When LaCuS2 in P3m1, trigonal is calculated with MACE-MPA-0 (machine-learned potential), the volume is 23.2 Å³/atom. As measured, LaCuS2 (P21/c) has a volume of 20.86 Å³/atom (diffraction).
We ran r2SCAN meta-GGA on Ti4CrN4 in I4/m, tetragonal and found that its volume is 10.2 Å³/atom.
We ran HSE06 hybrid DFT on CsCNSe in Pnma, orthorhombic and found that its volume is 29.5 Å³/atom.
We ran PET-MAD-S 1.6 (machine-learned potential) on Ta3Cu2 in Fmmm, orthorhombic and found that its volume is 15.5 Å³/atom.
When Ca3La2 in R-3m, rhombohedral is calculated with PET-MAD-S 1.6 (machine-learned potential), the volume is 40.2 Å³/atom.
When Fe6Co in R-3m, rhombohedral is calculated with MEAM (force field), the volume is 11.7 Å³/atom.
We ran DFT (PBEsol) on KNa4I5 in I4/mmm, tetragonal and found that its volume is 35.1 Å³/atom.
When Ir2As2TeSe in P2_1, monoclinic is calculated with r2SCAN meta-GGA, the volume is 18.9 Å³/atom.
When fcc La is calculated with MACE-MPA-0 (machine-learned potential), the volume is 36.8 Å³/atom. In the lab, it shows a volume of 37.03 Å³/atom (diffraction).
When Ba3Sr3La2In8 in I4/mmm, tetragonal is calculated with DFT (PBEsol), the volume is 33.1 Å³/atom.
We ran DFT (PBEsol) on Rb2Cu2HfTe4 in C2/m and found that its volume is 28.5 Å³/atom.
When Sr6Rh2Ag in P-31m, trigonal is calculated with PET-OMat-S (machine-learned potential), the volume is 39.6 Å³/atom.
We ran DFT (PBEsol) on EuCa2Pb4 in Immm, orthorhombic and found that its volume is 32.2 Å³/atom.
We ran HSE06 hybrid DFT on Hf2In in P2_1/m, monoclinic and found that its volume is 22.0 Å³/atom.
When Pb2SeTe in P2/m, monoclinic is calculated with DFT (PBEsol), the volume is 30.9 Å³/atom.
We ran MACE-MPA-0 (machine-learned potential) on InGaAsSb in P4mm and found that its volume is 26.7 Å³/atom.
We ran HSE06 hybrid DFT on Nb5Pt in P-1 and found that its volume is 17.3 Å³/atom.
We ran PET-OMat-S (machine-learned potential) on Rb2Ba2AsSb in P4mm, tetragonal and found that its volume is 48.9 Å³/atom.
When Co3Ga2Ge2 in Immm, orthorhombic is calculated with DFT (PBEsol), the volume is 12.8 Å³/atom.
We ran SevenNet-l3i5 (machine-learned potential) on CaIrInGa2Al in Pmma, orthorhombic and found that its volume is 19.8 Å³/atom.
We ran DFT (PBEsol) on Ba2In in Pnma, orthorhombic and found that its volume is 41.3 Å³/atom.
When CaMgLa4Se5S in Pm, monoclinic is calculated with MS-PBEl, the volume is 26.6 Å³/atom.
We ran r2SCAN meta-GGA on CrIn2S4 in Imma and found that its volume is 21.8 Å³/atom.
We ran DFT (PBEsol) on PbTiO3 in C2/m, monoclinic and found that its volume is 13.6 Å³/atom. When PbTiO3 (P4mm) is measured, the volume is 12.62 Å³/atom (298 K, diffraction).